## monoclinic magnesium tin oxide Mg3SnO4 [C2/m], using the Mg3ZnO4 cell parameters
PBE results
calculated bandgap energy: 0.43 eV

## tetragonal ordered KTa0.5Nb0.5O3 [P4/mmm], at 8 GPa
LDA results
calculated bandgap energy: 1.64 eV
experiment: KTa0.5Nb0.5O3 (alloy) at ambient pressure: band gap = 3.6 eV

## rutile GeO2 [P42/mnm], [110], [001] shear strain component = +3.38%
PBEsol results
calculated bandgap energy: 1.56 eV
experiment: unstrained GeO2 (rutile, P42/mnm): band gap = 4.68 eV

## PdSi [F-43m], at 12 GPa
PBE results
calculated bandgap energy: 0.00 eV
experiment: PdSi (B31, Pnma) at ambient pressure: band gap = 0 eV (a metal, no gap)

## LuTe [P63/mmc]
r2SCAN+SOC results
calculated bandgap energy: 0.00 eV

## monoclinic TaTe2 [C2/m], (001) plane strained biaxially by -0.5%
rev-vdW-DF2 results
calculated bandgap energy: 0.00 eV
experiment: unstrained TaTe2 (C2/m): band gap = 0 eV (metallic, no gap)

## GeSiN2O [Cm], -1.5% biaxial strain in the (001) plane, other dimensions held
PBEsol results
calculated bandgap energy: 3.75 eV

## monoclinic ruthenium nickel germanide RuNiGe2 [P21], +1.5% (010) biaxial strain, out-of-plane dimension fixed
PBE results
calculated bandgap energy: 0.00 eV

## monoclinic Mg2GeHfO6 [Cc]
LDA results
calculated bandgap energy: 3.14 eV

## orthorhombic cesium copper fluoride CsCu2F3 [Cmcm]
WC results
calculated bandgap energy: 1.12 eV

## trigonal TiSiO4 [P-3m1]
PBE results
calculated bandgap energy: 3.28 eV

## orthorhombic PbMgCdSn2S5 [Fmm2], ordered, space group I4mm, 40% unlike pairs
PBEsol results
calculated bandgap energy: 0.00 eV